Calculated properties

Task: estimate the RPBE result for Pd2Cu2Zn3Sn in R-3m, rhombohedral (compare: mixture).
Answer: V_RPBE 15.44 Å^3/atom and formation energy computed using the RPBE functional -0.254 eV atom⁻¹

Task: estimate the RPBE result for Li2ZnGe3 in Pna21, orthorhombic (compare: mixture).
Answer: V_RPBE 18.13 Å^3/atom and formation energy computed using the RPBE functional -0.183 eV atom⁻¹

Task: estimate the RPBE result for A15 Ta3Sb (compare: elements).
Answer: V_RPBE 18.90 Å^3/atom and formation energy computed using the RPBE functional -0.079 eV atom⁻¹
As measured, it has a volume of 18.24 Å³/atom (diffraction).

Task: estimate the RPBE result for Na2CaSiO4 in P213, cubic (compare: mixture).
Answer: V_RPBE 14.05 Å^3/atom and formation energy computed using the RPBE functional -2.304 eV atom⁻¹
Experiment gives Na2CaSiO4 (P213) a volume of 13.08 Å³/atom (diffraction).

Task: estimate the RPBE result for PtS-type PtO (compare: mixture).
Answer: V_RPBE 13.58 Å^3/atom and formation energy computed using the RPBE functional -0.124 eV atom⁻¹
In experiments on it, the volume is 12.34 Å³/atom (diffraction) and the formation enthalpy is -71.2 kJ/mol (298 K).

Task: estimate the RPBE result for SrAl4 in I4/mmm, tetragonal (compare: elements).
Answer: V_RPBE 23.02 Å^3/atom and formation energy computed using the RPBE functional -0.215 eV atom⁻¹

Q: What does RPBE give for Nd3ZrSb5 in P63/mcm, hexagonal (compare: mixture) (remark: 4f levels left out)?
A: The V_RPBE is 28.50 Å^3/atom and the formation energy computed using the RPBE functional is -0.938 eV atom⁻¹.